Computed values

compound & space group & case & functional & remark & computed E_g (direct) [eV] & experimental value \\
\hline
tetragonal LaZnPO & No. 129 & (100) plane strained biaxially by +0.5% & HSE06@PBE & - & 1.468 & unstrained LaZnPO (P4/nmm): band gap = 1.5 eV (approximate) \\
PbFCl-type CaFBr & P4/nmm & - & hybrid DFT (HSE06) & - & 6.637 & - \\
orthorhombic Sr2BiTaO6 & No. 25 & - & r²SCAN+rVV10 & - & 2.535 & - \\
ordered W0.5Mo0.5S2 & - & sheet, at the lattice parameters of WMoSe4 & HSE06@PBE & - & 1.822 & - \\
tetragonal CsKMgSe2 & No. 115 & - & HSE06@PBE & - & 2.756 & - \\
rhombohedral TiSi5C6 & No. 146 & - & GFN1-xTB (tight binding) & - & 1.071 & - \\
α-SnO & - & +3% biaxial strain parallel to (001), zero out-of-plane strain & PBE+D3(BJ) & - & 1.940 & unstrained SnO (P4/nmm): smallest direct gap = 2.27 eV \\
SiSe2 & Ibam & on the lattice of SiS2 & PBE0 & - & 3.231 & - \\
2H-WSSe & - & (0001) plane strained biaxially by +1% & DFT (r2SCAN) & - & 1.710 & WSSe (alloy, P63/mmc): optical gap = 1.77 eV (1 layer, micro-photoluminescence peak) \\
monoclinic Sc2Al3BN6 & No. 8 & - & DFT (r2SCAN) & - & 3.495 & - \\
tetragonal InHF2 & No. 123 & (001) plane strained biaxially by -1.5% & GW (G₀W₀@PBE) & - & 4.725 & - \\
zinc blende AlSb & - & +3% biaxial strain parallel to (110), zero out-of-plane strain & HSE06@PBE & - & 1.324 & unstrained AlSb (zincblende, F-43m): smallest direct gap = 2.22 eV (298 K, electroreflectance) \\
monoclinic ordered Cs0.5K1.5Se3 & No. 8 & - & HSE06@PBE & - & 1.560 & - \\
monoclinic W2Mo2S5Se3 & No. 8 & strained +2.25% in shear between [001] and [010] & GFN1-xTB (tight binding) & - & 1.506 & - \\
trigonal CsAu3PCl & No. 156 & - & GW (G₀W₀@PBE) & - & 1.127 & - \\
Sb2Cl3Br3 & Pm & - & PBE+D3(BJ) & - & 2.938 & - \\
trigonal SnGeSSe3 & No. 156 & - & HSE06@PBE & - & 1.109 & - \\
rhombohedral ordered ZnSe0.5Te0.5 & No. 160 & -3% biaxial strain parallel to (0001), zero out-of-plane strain & DFT-PBEsol & - & 0.590 & unstrained ZnSe0.5Te0.5 (alloy, F-43m): band gap = 2.12 eV \\
ordered Hg0.5Cd0.5Cl2 & - & sheet & LDA+U & - & 2.631 & - \\
orthorhombic TlCu2TaS4 & No. 40 & (001) plane strained biaxially by +1.2% & DFT-PBE & - & 1.809 & - \\
Mg2STe & P3m1 & - & DFT-PBE & - & 1.559 & - \\
hexagonal LiBeSb & No. 194 & - & PBEsol+D3 & - & 1.849 & - \\
B1 RbCl & - & - & revPBE & - & 4.905 & band gap = 8.2 eV (NaCl type) \\
cubic AlP & - & strained +1.5% in shear between [110] and [001] & PBE0 & - & 5.029 & unstrained AlP (zincblende, F-43m): smallest direct gap = 3.63 eV (4 K, optical) \\
Cu2O & Pn-3m & - & DFT-PBE & - & 0.553 & band gap = 2.17 eV (0 K) \\
Si2N2O & Cmc21 & at 16 GPa & DFT (LDA) & - & 5.961 & - \\
hexagonal SiO2 & No. 180 & (11-20) plane strained biaxially by -1% & HSE06@PBE & - & 7.780 & unstrained SiO2 (P42/mnm): optical gap = 8.75 eV (single crystal, 290 K, optical absorption threshold) \\
rhombohedral SrMgSe2 & No. 166 & (0001) plane strained biaxially by +0.75% & DFT-PBE & - & 2.088 & - \\
trigonal AlBN2 & No. 156 & under an applied pressure of 4 GPa & GW (G₀W₀@PBE) & - & 6.623 & - \\
t-ZrO2 & - & (001) plane strained biaxially by -1.2% & GW (G₀W₀@PBE) & - & 5.789 & ZrO2 (tetragonal, P42/nmc): smallest direct gap = 5.87 eV (film, nanostructure, 5 nm layers in Al2O3 nanolaminate, Al2O3 absorption subtracted, optical transmission and reflection) \\
cubic ZnTe & - & (001) plane strained biaxially by +1.6% & PBE0@PBE & - & 2.740 & unstrained ZnTe (cubic, F-43m): band gap = 2.25 eV (300 K) \\
orthorhombic ordered W0.5Mo0.5O3 & No. 25 & - & DFT (LDA) & doubtful: the gap is so narrow that the bands may be crossed or inverted & 0.514 & - \\